Calculated properties

compound & symmetry & system & observed & functional & remark & result \\
\hline
SnSi2 & I-4m2, no. 119 & at 6 GPa & - & PET-OMAD-S (machine-learned potential) & - & isotropic average of the lattice thermal conductivity tensor at 300 K 17.68 W/m·K; lattice thermal conductivity κ_⊥ (normal to c) at 300 K 21.03 W/m·K; average lattice thermal conductivity of the isotopically pure crystal at 300 K 18.94 W/m·K \\
tantalum(V) oxide (Ta2O5) & Pmmn, no. 59 & +2% uniaxial deformation along [001] & Ta2O5 (phase not stated): thermal conductivity 0.12 W/(m K) (cross-plane, 0.5-2.0 um sputtered film on silicon) & DFT (r2SCAN) & doubtful: two programs disagree under PBEsol & isotropic average of the lattice thermal conductivity tensor at 300 K 13.34 W/m·K; average lattice thermal conductivity of the isotopically pure crystal at 300 K 13.35 W/m·K \\
Ga3P2As & P-4m2, no. 115 & - & - & PET-OMat-S (machine-learned potential) & - & isotropic average of the lattice thermal conductivity tensor at 300 K 28.69 W/m·K; lattice thermal conductivity κ_⊥ (normal to c) at 300 K 31.94 W/m·K; κ_L,c(300 K) 22.20 W/m·K; average lattice thermal conductivity of the isotopically pure crystal at 300 K 29.42 W/m·K \\
magnesium carbonate (MgCO3) & P321, no. 150 & -2% uniaxial deformation along [0001] & MgCO3 (R-3c): thermal conductivity 7.95 W/(m K) (polycrystal, 99% dense, 308 K, measured on a machined disk); unstrained MgCO3 (R-3c): thermal conductivity 7.32 W/(m K) (polycrystal, 99% dense, 308 K, steady state); unstrained MgCO3 (magnesite, R-3c): thermal conductivity 5.83 W/(m K) (polycrystal, 298 K, average over crystal orientations) & PET-MAD-S 1.6 (machine-learned potential) & - & isotropic average of the lattice thermal conductivity tensor at 300 K 9.308 W/m·K; lattice thermal conductivity κ_⊥ (normal to c) at 300 K 9.918 W/m·K; κ_L,c(300 K) 8.088 W/m·K; average lattice thermal conductivity of the isotopically pure crystal at 300 K 9.405 W/m·K \\
ordered Sr0.5Ca0.5F2 & P4/mmm, no. 123 & - & Sr0.5Ca0.5F2 (alloy, Fm-3m): thermal conductivity 3.38 W/(m K) (295 K) & PET-MAD-S 1.6+D3(BJ) (machine-learned potential) & - & isotropic average of the lattice thermal conductivity tensor at 300 K 5.606 W/m·K; lattice thermal conductivity κ_⊥ (normal to c) at 300 K 6.132 W/m·K; κ_L,c(300 K) 4.552 W/m·K; average lattice thermal conductivity of the isotopically pure crystal at 300 K 5.617 W/m·K \\
CaTe & P63/mmc & - & - & DFT (PBEsol) & - & isotropic average of the lattice thermal conductivity tensor at 300 K 6.097 W/m·K; lattice thermal conductivity κ_⊥ (normal to c) at 300 K 3.799 W/m·K; κ_L,c(300 K) 10.69 W/m·K; average lattice thermal conductivity of the isotopically pure crystal at 300 K 6.248 W/m·K \\
BeCN2 & I-4m2, no. 119 & +2% uniaxial deformation along [001] & - & DFT (PBEsol) & doubtful & isotropic average of the lattice thermal conductivity tensor at 300 K 65.43 W/m·K; κ_L,c(300 K) 61.34 W/m·K; average lattice thermal conductivity of the isotopically pure crystal at 300 K 65.60 W/m·K \\
InAl3N4 & P3m1 & - & - & PET-MAD-S 1.6 (machine-learned potential) & - & isotropic average of the lattice thermal conductivity tensor at 300 K 96.65 W/m·K; lattice thermal conductivity κ_⊥ (normal to c) at 300 K 122.8 W/m·K; κ_L,c(300 K) 44.30 W/m·K; average lattice thermal conductivity of the isotopically pure crystal at 300 K 97.22 W/m·K \\
ordered Ga0.4Al0.6N & R3m, no. 160 & (0001)-plane biaxial strain: -2.4% & - & PET-OMAD-S (machine-learned potential) & - & isotropic average of the lattice thermal conductivity tensor at 300 K 138.7 W/m·K; lattice thermal conductivity κ_⊥ (normal to c) at 300 K 168.2 W/m·K; average lattice thermal conductivity of the isotopically pure crystal at 300 K 149.1 W/m·K \\
chalcopyrite-type CuPN2 & - & +2.25% uniaxial deformation along [110] & - & PET-OMat-S (machine-learned potential) & - & isotropic average of the lattice thermal conductivity tensor at 300 K 6.226 W/m·K; lattice thermal conductivity κ_⊥ (normal to c) at 300 K 5.560 W/m·K; κ_L,c(300 K) 7.558 W/m·K; average lattice thermal conductivity of the isotopically pure crystal at 300 K 6.245 W/m·K \\
AlB2N3 & P6_3mc, no. 186 & at 8 GPa & - & PET-OMAD-S (machine-learned potential) & - & isotropic average of the lattice thermal conductivity tensor at 300 K 124.2 W/m·K; lattice thermal conductivity κ_⊥ (normal to c) at 300 K 147.1 W/m·K; κ_L,c(300 K) 78.37 W/m·K; average lattice thermal conductivity of the isotopically pure crystal at 300 K 132.8 W/m·K \\
NaBaBi & P4/nmm, no. 129 & - & - & DFT (r2SCAN) & - & isotropic average of the lattice thermal conductivity tensor at 300 K 2.440 W/m·K; lattice thermal conductivity κ_⊥ (normal to c) at 300 K 2.600 W/m·K; κ_L,c(300 K) 2.121 W/m·K; average lattice thermal conductivity of the isotopically pure crystal at 300 K 2.445 W/m·K \\
ordered Cd0.5Hg0.5Se & P3m1, no. 156 & (2,2) superlattice & - & PET-OMAD-S (machine-learned potential) & - & isotropic average of the lattice thermal conductivity tensor at 300 K 0.922 W/m·K; lattice thermal conductivity κ_⊥ (normal to c) at 300 K 1.010 W/m·K; κ_L,c(300 K) 0.745 W/m·K; average lattice thermal conductivity of the isotopically pure crystal at 300 K 0.926 W/m·K \\
Al3NAs2 & I-4m2, no. 119 & at 12 GPa & - & PET-OMat-S+D3(BJ) (machine-learned potential) & - & isotropic average of the lattice thermal conductivity tensor at 300 K 15.04 W/m·K; lattice thermal conductivity κ_⊥ (normal to c) at 300 K 19.03 W/m·K; average lattice thermal conductivity of the isotopically pure crystal at 300 K 15.05 W/m·K \\
rutile-type zirconium oxide & - & - & ZrO2 (cubic, Fm-3m): thermal conductivity 2 W/(m K) (ceramic); ZrO2 (phase not stated): thermal conductivity 2.1 W/(m K) (ceramic, 298 K) & DFT (PBEsol) & - & isotropic average of the lattice thermal conductivity tensor at 300 K 17.05 W/m·K; lattice thermal conductivity κ_⊥ (normal to c) at 300 K 15.23 W/m·K; κ_L,c(300 K) 20.71 W/m·K; average lattice thermal conductivity of the isotopically pure crystal at 300 K 17.28 W/m·K \\
InAl2N3 & I-4m2, no. 119 & at 20 GPa & - & PET-OMat-S (machine-learned potential) & - & isotropic average of the lattice thermal conductivity tensor at 300 K 106.3 W/m·K; lattice thermal conductivity κ_⊥ (normal to c) at 300 K 133.9 W/m·K; average lattice thermal conductivity of the isotopically pure crystal at 300 K 107.2 W/m·K \\